DFT results

formula, space group, case, measured, method, calculated E_gap [eV]
PBrCl8, "Imm2, No. 44", -, -, r2SCAN+D4, 2.30
BiPdCs2As, "P2_1/m, No. 11", -, -, r2SCAN meta-GGA, 0.96
PbBaO2, "Cc, No. 9", -, -, HSE06 hybrid DFT, 2.83
vanadium diiodide, "Fd-3m, No. 227", -, -, HSE06 hybrid DFT, 3.66
Mn3SeS2, "Cmcm, No. 63", -, -, HSE06 hybrid DFT, 2.34
SnGaPN4, "I-4, No. 82", -, -, r2SCAN meta-GGA, 2.27
LaCdPO, R-3m, -, -, HSE06 hybrid DFT, 2.09
Ba3Ge2O4Te3, R3m, -, band gap = 2.08 eV (trigonal), HSEsol, 2.38
BiSrO2Br, "Cmcm, No. 63", -, -, HSEsol, 4.23
diaboleite (Pb2CuO4H4Cl2), -, -, -, r2SCAN+rVV10, 1.58
famatinite-type Cu3AsSe4, -, -, band gap = 0.88 eV (298 K), r2SCAN+rVV10, 0.00
K3Zn(NO3)Cl4, Pnma, -, -, HSE06 hybrid DFT, 5.48
YAuSb, P63/mmc, -, -, HSE06 hybrid DFT, 0.00
ZnPt2Ta, "I4/mmm, No. 139", -, -, r2SCAN meta-GGA, 0.00
Li3TaO4, P63mc, -, "Li3TaO4 (alloy, Fm-3m): band gap = 4.65 eV", HSE06 hybrid DFT, 7.03
Os2MgO6, "P4_2/mnm, No. 136", -, -, r2SCAN meta-GGA, 0.36
Ba3As6P8, "C2/m, No. 12", -, -, r2SCAN meta-GGA, 1.36
RuAgF7, "C2/c, No. 15", -, -, r2SCAN meta-GGA, 0.85
ThICl3, "I2_12_12_1, No. 24", start: HSE06, -, GW (G₀W₀@HSE06), 5.41
(C2H8N)2(Br2)Br2, "P-1, No. 2", -, -, r2SCAN+rVV10, 2.30
Cm2Mn2Ga, "Immm, No. 71", -, -, r2SCAN meta-GGA, 0.00
AgRbCl2, "P4/nmm, No. 129", -, -, HSE06 hybrid DFT, 3.62
KCl2, C2/m, -, -, HSE06 hybrid DFT, 3.76
Co3Ni4Cu, I4/mmm, -, -, r2SCAN meta-GGA, 0.00